First-principles data

compound; space group; system; method; remark; result; lab value
frankdicksonite (barium difluoride); -; -; PBEsol; -; theoretical bandgap energy 6.8 eV; band gap 10.6 eV (probably a direct gap, at 298 K, by two-photon absorption)
In3Ga2Al2Sb7; R3m; -; MS-PBEl; doubtful: it includes the strain energy of another functional's geometry; formation energy from the elements -0.1 eV/atom; -
rhombohedral Cl6 K2 Rb1 Sc1; R-3, No. 148; -; PBEsol; -; K_0 16 GPa; -
tetragonal C4 Hf2 Ta1 W1; I4/mmm, No. 139; -; PET-OMat-S (machine-learned potential); -; K_0 282 GPa; -
rhombohedral Al1 La2 O6 Y1; R-3, No. 148; -; r²SCAN; -; average volume per atom 13 Å3/atom; -
VNb5N6; P-62m; -; PBEsol; without LO-TO splitting; maximum zone-center phonon frequency (no LO-TO splitting) 677 cm⁻¹; -
rhombohedral Ge1 In1 Te3; R-3, No. 148; -; LDA; -; "single-crystal elastic constant C44 9.16 GPa; Voigt-Reuss-Hill Poisson ratio ν_VRH 0.275"; -
BaCa3O4; Pm-3m; -; PBEsol; -; highest phonon frequency at q = 0 for the cell used in the calculation 400.0 cm⁻¹; -
tetragonal ordered TiSi0.5Sn0.5; I-4m2, No. 119; with the lattice vectors of Ti2AlSn; PBEsol; -; intrinsic resistivity at 300 K 47 μΩ cm; -
tetragonal Cu1 Ta2 W2; I4/mmm, No. 139; -; HSE06; -; average volume per atom 16 Å3/atom; -
Cs2Na2Cd2Te3Se; C2; -; PBEsol; -; "orientationally averaged effective hole mass (harmonic average) 0.390 m_0; isotropic shear modulus μ (Hill approximation) 9.75 GPa; Young's modulus (Voigt–Reuss–Hill average) 24.87 GPa; Voigt-Reuss-Hill Poisson ratio ν_VRH 0.275; polycrystalline longitudinal sound velocity 2.532 km/s"; -
rhombohedral As1 B1 N4 Si1; R3, No. 146; with the lattice vectors of BSiPN4; DD-RSH-CAM; -; theoretical smallest direct gap 7.804 eV; -
orthorhombic Cd6 S1 Te5; C222, No. 21; -; r²SCAN; -; "cell length a 6.450 Å; b-axis lattice constant 19.28 Å; unit-cell edge length c 6.446 Å; ρ_calc 5.570 g/cm³; mean nearest-neighbour (NN) spacing 2.727 Å"; -
rhombohedral As1 Na1 Te2; R3m, No. 160; -; PBEsol; -; Debye temperature Θ_D from the average sound velocity 194.8 K; -
tetragonal Ga2 Mn4 Ta1 V1; I4/mmm, No. 139; -; r²SCAN+rVV10; doubtful; formation energy from the elements -0.2 eV/atom; -
trigonal Ge2 In1 Te3; P-3m1, No. 164; with the lattice vectors of InSn2Te3; LDA; -; theoretical bandgap energy 0.0 eV; -